First-principles data

Crystal & Space group & Case & Method & Remark & Result & experiment \\
\hline
ordered W0.75Mo0.25O3 & I4mm, No. 107 & ε_[001] = +1.6%, uniaxial & PBEsol & - & strain energy per atom 1.480 meV atom⁻¹; uniaxial stress (tension positive) 2.244 GPa & - \\
CoFe4B2P & I4/mcm, No. 140 & - & PBE & - & magnetic moment per atom 0.8 μB/atom & CoFe4B2P (alloy, tetragonal Cr5B3 type, I4/mcm): saturation moment per atom = 0.8387 μB (5 K, SQUID magnetometry) \\
AlBN2 & P3m1 & -2.4% biaxial strain in the (0001) plane & PW91 & - & mean high-frequency relative permittivity 4.894 & - \\
Ti2ZnMgO6 & R3, No. 146 & (0001) plane strained biaxially by +0.5% & WC & doubtful: it includes the strain energy of another functional's geometry & strain energy per atom 2.496 meV atom⁻¹ & - \\
scandium oxide (Sc2O3) & P-3m1, No. 164 & - & HSE06 & - & calculated min. direct gap 5.539 eV & Sc2O3 (Ia-3): band gap = 5.7 eV \\
Al3In3PSb5 & P3m1, No. 156 & - & PET-MAD-S 1.6 (machine-learned potential) & - & elastic stiffness c44 22.23 GPa; isotropic Poisson ratio (VRH) 0.290; HV (empirical estimate) 3.660 GPa; longitudinal sound velocity vl (polycrystalline) 4.123 km/s; vt (polycrystal) 2.241 km/s; Debye characteristic temperature from elastic data 238.1 K & - \\
AlGaInP3 & P3m1, No. 156 & - & PBE+D3 & - & V/N 22 Å³/atom & - \\
ordered CoGe0.25Si0.75 & Pmc21, No. 26 & - & SevenNet-0 (machine-learned potential) & without LO-TO splitting & highest optical phonon frequency at Γ 385 cm-1 & - \\